Task: estimate the r2SCANh result for half-Heusler ErPdSb (remark: 4f levels left out).
Answer: calculated electronic band gap 0.59 eV
Measurements on ErPdSb (F-43m) find a band gap of 0.28 eV (polycrystal, Arrhenius slope of high-temperature resistivity).

Q: What does r2SCAN+rVV10 give for CdCl2-type NiCl2 in R-3m (remark: in its own antiferromagnetic order)?
A: The net magnetization is 0.00 μB/atom.

Q: What does revPBE give for NdVO4 in I41/amd?
A: The E_f is -2.88 eV atom⁻¹.

Q: What does RPBE give for ZrSiS in P4/nmm, No. 129?
A: The E_f is -1.14 eV atom⁻¹.